Simulation summary

[PBEsol] rock-salt LaBi: K0 = 53 GPa; vs experiment: bulk modulus 52 GPa (rock salt (B1), powder, high-pressure synchrotron XRD)
[PBEsol] AgCu2Sb [#187]: E_form = 0.2 eV/atom